Simulation summary

[r2SCAN+rVV10] trigonal ordered WVS0.5Te3.5 (space group P3m1, trigonal), under biaxial strain of -1% in the (0001) plane: volume = 24 A^3/atom
[DFT (r2SCAN)] orthorhombic Au2BiSr2 (space group Cmmm, orthorhombic): volume = 28 A^3/atom
[rVV10] C8H12Cl4N4O2V2 (space group P-1), at 2 GPa: volume = 12 A^3/atom [expt.: C8H12Cl4N4O2V2 (P-1) at ambient pressure: volume = 13.76 Å³/atom (120 K, diffraction)]
[hybrid DFT (HSE06)] trigonal Al5AsGaP5 (space group P3m1, trigonal), under biaxial strain of -1.2% in the (0001) plane: lattice constant a = 3.844 angstrom, c = 19.18 angstrom, calculated density = 2.938 g/cm3, mean nearest-neighbour distance = 2.363 angstrom, shortest Ga–neighbor distance in the first coordination shell = 2.358 angstrom, d_max from Ga to its first coordination shell = 2.448 angstrom